At the PBEsol level, normal spinel In2MgO4 (remark: doubtful: it includes the strain energy of another functional's geometry) shows a formation enthalpy of -2.0 eV atom⁻¹.

According to PBE, ordered W0.5Mo0.5Si2 (space group C2/m, monoclinic) has a formation enthalpy of -0.4 eV atom⁻¹.

According to PBE+D3, AlGa2NAs2 (space group Imm2, orthorhombic) (remark: doubtful: it includes the strain energy of another functional's geometry) has a formation enthalpy of -0.3 eV atom⁻¹.

According to PBEsol, karrooite (Ti2MgO5) (space group Cmcm, orthorhombic) (remark: doubtful: it includes the strain energy of another functional's geometry) has a formation enthalpy of -3.0 eV atom⁻¹. Experimentally, Ti2MgO5 (Cmcm) has a formation enthalpy of -2509 kJ/mol (298 K, NIST-JANAF thermochemical tables).

At the PBEsol level, Ti3CN2 (space group P-3m1, trigonal) (remark: doubtful: it includes the strain energy of another functional's geometry) shows a formation enthalpy of -1.8 eV atom⁻¹.

According to MACE-MPA-0 (machine-learned potential), MgCdZnO3 (space group Imm2) has a formation enthalpy of -1.8 eV atom⁻¹.

According to r2SCAN+D3(BJ)-ATM+SOC, a 2D form of β-InSe (space group P6_3/mmc, hexagonal) (1 monolayer) has a formation enthalpy of -0.6 eV atom⁻¹.

At the PET-OMat-S (machine-learned potential) level, yttrium scandium nitride (YSc2N3) (space group Pmmm, orthorhombic) shows a formation enthalpy of -1.8 eV atom⁻¹.

At the SevenNet-l3i5+D3(BJ) (machine-learned potential) level, a 2D form of BiSbSeTe2 (space group R3m, rhombohedral) (1 monolayer) shows a formation enthalpy of -0.2 eV atom⁻¹.

At the PW91 level, epsilon-In2S3 (remark: doubtful: it includes the strain energy of another functional's geometry) shows a formation enthalpy of -0.5 eV atom⁻¹. Experiment gives In2S3 (I41/amd) a formation enthalpy of -355.8 kJ/mol (298 K).

At the SevenNet-0+D3(BJ) (machine-learned potential) level, ordered Mg0.5Zn0.5O (space group P3m1, trigonal) shows a formation enthalpy of -2.1 eV atom⁻¹.

According to PBEsol, Rh3Co7Ru2 intermetallic (space group P321, trigonal) has a formation enthalpy of 0.1 eV atom⁻¹.

According to LDA, ordered Sc0.5In0.5N (space group C2/m, monoclinic) (remark: doubtful: it includes the strain energy of another functional's geometry) has a formation enthalpy of -1.2 eV atom⁻¹.

According to r2SCAN, TiSc2SiO7 (space group Cm, monoclinic) has a formation enthalpy of -3.5 eV atom⁻¹.

According to PET-MAD-S 1.6 (machine-learned potential), Al2In4As3Sb3 (space group Cm, monoclinic) has a formation enthalpy of -0.3 eV atom⁻¹.

At the SevenNet-l3i5 (machine-learned potential) level, TiMoN2 (space group P-6m2) shows a formation enthalpy of -1.0 eV atom⁻¹.

At the SevenNet-0+D3(BJ) (machine-learned potential) level, In2Ge2O7 (space group Fd-3m, cubic) shows a formation enthalpy of -1.7 eV atom⁻¹.

At the WC level, ordered Mg0.4Cd0.4Hg0.2Te (space group C2, monoclinic) (remark: doubtful: it includes the strain energy of another functional's geometry) shows a formation enthalpy of -0.5 eV atom⁻¹.

According to AM05, ordered CdS0.125Se0.125Te0.75 (space group Pmm2, orthorhombic) (remark: doubtful: it includes the strain energy of another functional's geometry) has a formation enthalpy of -0.4 eV atom⁻¹.

At the rSCAN level, ordered Ba0.5Ca0.5Al4 (space group Cmmm, orthorhombic) (remark: doubtful: it includes the strain energy of another functional's geometry) shows a formation enthalpy of -0.3 eV atom⁻¹.

At the PW91 level, Mn2CoNi intermetallic (space group P4/mmm, tetragonal) (remark: doubtful: it includes the strain energy of another functional's geometry) shows a formation enthalpy of -0.1 eV atom⁻¹.

At the PBE level, mercury zinc telluride (Hg2ZnTe3) (space group Imm2, orthorhombic) shows a formation enthalpy of -0.3 eV atom⁻¹.

According to PBE, ordered AlP0.75As0.25 (space group R3m, rhombohedral) has a formation enthalpy of -0.6 eV atom⁻¹.

According to r2SCAN, ZnAl3C3 (space group R3m) (remark: doubtful: it includes the strain energy of another functional's geometry) has a formation enthalpy of 0.1 eV atom⁻¹.